Computed values

Crystal  Space group  experiment  Method  Result
cubic BaTiO3  Pm-3m  band gap = 3.41 eV (thermal gap from high-temperature equilibrium conductivity (above 600 C), conductivity minimum vs PO2)  HSE06  calculated band gap 3.26 eV
c-indium sesquioxide  -  formation enthalpy = -221.5 kcal/mol, or -1.921 eV/atom (298 K)  MS2  E_form -1.59 eV/atom
barium titanium germanate (Ba2TiGe2O8)  Cmm2, #35  volume = 15.61 Å³/atom (diffraction)  HSE06  V/N 15.9 Å3/atom
NiAs-type PtSn  P63/mmc, #194  a = 4.111, c = 5.439 Å (NiAs type (B8), X-ray diffraction)  LDA  unit-cell edge length a 4.092 Å; c lattice constant 5.405 Å